First-principles data

With DFT-r2SCAN, we obtain for B2 Lu1 Os2 (Fddd, orthorhombic) a volume of 14.2 Å³ per atom.

With DFT-r2SCAN, we obtain for Chevrel-phase YMo6S8 a volume of 18.2 Å³ per atom.

Calculations on O11 Te4 Y2 (C2/c, monoclinic) with DFT-r2SCAN yield a volume of 14.6 Å³ per atom.

Calculations on Br6 F6 Ge1 S2 (P-3, trigonal) with r²SCAN+D4 yield a volume of 23.1 Å³ per atom.

Calculations on TcO(SO4)·H2O (C2/m, monoclinic) with DFT-r2SCAN yield a volume of 11.8 Å³ per atom.

With r²SCAN+rVV10, we obtain for Br1 Tl1 (I41/a, tetragonal) a volume of 32.2 Å³ per atom. As measured, Br1 Tl1 (Pm-3m) has a volume of 31.52 Å³/atom (diffraction).

With r²SCAN+U, we obtain for Sr2Fe2O5 (Pnma) a volume of 13.6 Å³ per atom. As measured, Sr2Fe2O5 (Ima2) has a volume of 13.57 Å³/atom (diffraction).

With DFT-PBE, we obtain for Li1 S2 Sn1 (R-3m, rhombohedral) a volume of 19.8 Å³ per atom.

With DFT-r2SCAN, we obtain for Ga5 Ir4 Nb4 (P-43m, cubic) a volume of 17.2 Å³ per atom.

With r²SCAN+U, we obtain for RbFe(O2)(S2O6) (P2/m) a volume of 14.9 Å³ per atom.

Calculations on B2 Be2 Ni1 (I4/mmm, tetragonal) with DFT-r2SCAN yield a volume of 7.8 Å³ per atom.

Calculations on B1 Cu1 S4 Zn2 (I-42m, tetragonal) with HSEsol yield a volume of 16.5 Å³ per atom.

With r²SCAN+rVV10, we obtain for CsRb2Au3As2 (R-3m) a volume of 29.9 Å³ per atom.

Calculations on I2 Li1 N1 Sr2 (P-3m1, trigonal) with DFT-r2SCAN yield a volume of 26.8 Å³ per atom.

Calculations on NbSe2Br2 (C2/m) with r²SCAN+rVV10 yield a volume of 25.8 Å³ per atom. Measurements on NbSe2Br2 (C2/m) find a volume of 25.58 Å³/atom (293 K, diffraction).

Calculations on 4H-CdI2 (P63mc) with HSE06+D3 yield a volume of 34.2 Å³ per atom. In experiments on CdI2 (P3m1), the volume is 35.45 Å³/atom (diffraction).